DFT results

1. BaSr3H6Br2 (space group Cm): DFT-HSE06 calculated energy band gap 3.00 eV
2. Ba (space group Im-3m), +1.5% biaxial strain in the (001) plane: HSEsol calculated energy band gap 0.00 eV [expt.: unstrained Ba (Im-3m): band gap = 0 eV (a metal, no gap)]
3. tetragonal Ga₂AlN₃ (space group I4̄m2), uniaxially strained by -0.8% along [110]: LC-ωPBE calculated energy band gap 9.34 eV [expt.: Ga2AlN3 (alloy, P63mc): band gap = 4.09 eV (film, photoluminescence peak)]
4. Mg3HgS4 (space group P-43m): DFT-HSE06 calculated energy band gap 3.00 eV
5. monoclinic NiWS₄ (space group P2/c): DFT-HSE06 (remark: doubtful: a missing or small moment may come from starting with too little spin, or none) calculated energy band gap 0.00 eV
6. tetragonal MgAl₂GeN₄ (space group I4̄2m): DFT-PBEsol calculated energy band gap 3.28 eV
7. B2Se3 (space group Cmc21): DFT-PBEsol calculated energy band gap 1.59 eV
8. tetragonal Cu₄SnTe₄ (space group I4̄2m): DFT-HSE06 calculated energy band gap 0.00 eV
9. chalcopyrite silver selenogallate (space group I4̄2d), uniaxially strained by +0.8% along [110]: DFT-HSE06 calculated energy band gap 1.39 eV [expt.: unstrained AgGaSe2 (I-42d): band gap = 1.7 eV (optical absorption edge)]
10. ilmenite TiNiO₃ (space group R3̄): vdW-DF2 (remark: not the ground state) calculated energy band gap 1.00 eV
11. tetragonal LaNi₂In₂B (space group P4/mmm): DFT-HSE06 calculated energy band gap 0.00 eV
12. cubic HfOsIrAl (space group F4̄3m): DFT-HSE06 calculated energy band gap 1.07 eV
13. rhombohedral rubidium hexafluoridobromate(V) (RbBrF₆) (space group R3̄m): DFT-HSE06 calculated energy band gap 5.36 eV
14. hexagonal HfNiP (space group P6̄m2), +2.4% (0001) biaxial strain: DFT-HSE06 calculated energy band gap 0.00 eV
15. GaAl2NAs2 (space group Imm2): MS-PBEl calculated energy band gap 0.00 eV
16. tetragonal K₅CuO₂Te (space group P4/mmm): DD-r²SCANH calculated energy band gap 3.73 eV